First-principles data

Within PET-OMAD-S (machine-learned potential), CdHgIn$_{2}$Al$_{2}$O$_{8}$ [Pm] (-2.4% biaxial strain in the (001) plane, other dimensions held) is found to have an elastic strain energy of 15.37 meV per atom and a mean biaxial stress (tension positive) of -8.779 GPa.
Within DFT (LDA), GeSb$_{2}$S$_{2}$Te$_{2}$ [R3m] (+3% biaxial strain in the (0001) plane, other dimensions held) is found to have a direction-averaged hole mass m$_{h}$ (harmonic mean) of 0.298 m_e, an elastic strain energy of 16.90 meV per atom and a mean biaxial stress (tension positive) of 3.399 GPa.
Within DFT (r2SCAN), B1 CaO (at 6 GPa) (remark: without LO-TO splitting) is found to have a highest optical phonon frequency at Γ of 325 1/cm. Experiment gives CaO (Fm-3m) at ambient pressure a highest zone-centre phonon of 311 cm⁻¹.
Within DFT (PBE), anti-NiAs-type NbN (started as NiAs type) is found to have an electronic DOS in a window of about ±0.2 eV centered on the Fermi energy of 0.317 states/eV per atom, a mean Fermi speed of 4.012 10⁵ m/s, a shear modulus (VRH average) of 180.8 GPa, an aggregate Young's modulus Y (VRH) of 453.1 GPa, a C$_{11}$ of 462.6 GPa and a C$_{12}$ of 248.5 GPa. As measured, NbN (hexagonal) has a Young's modulus of 480 GPa. As measured, NbN (phase not stated) has a shear modulus of 156 GPa (isotropic average).
Within DFT (r2SCAN), rocksalt LaN [Fm$\bar{3}$m] is found to have a calculated min. direct gap of 0.228 eV.
Zn$_{5}$S$_{3}$Se$_{2}$ [R3m] (+2.4% uniaxial strain along [1-100], other dimensions held) was studied in DFT (LDA), where its electron band mass equals 0.13 m_e.
Within DFT (r2SCAN), SnSiO$_{3}$ [R32] (remark: doubtful: the gap is so narrow that the bands may be crossed or inverted) is found to have a calculated bandgap of 0.10 eV.
Within MS2, In$_{2}$BiSe$_{4}$ [P4/nnc] is found to have an electron band mass of 0.32 m_e.
Within DFT (PBE), LaLi$_{2}$In [Fm$\bar{3}$m] is found to have a frequency of the lowest Γ-point optical mode (negative values denote imaginary frequencies) of 100.5 1/cm.
SnSc$_{2}$Te$_{4}$ [R$\bar{3}$m] (on the lattice of GeSc2Te4) was studied in rVV10, where its calculated min. direct gap equals 0.638 eV.
Within vdW-DF2, PdCd3 [Pm-3m] is found to have a frequency of the lowest Γ-point optical mode (negative values denote imaginary frequencies) of 71.43 1/cm.
Within PBE+D3(BJ), TiSnZrSe$_{6}$ [Cm] is found to have a cell volume per atom of 23.7 Å³ per atom.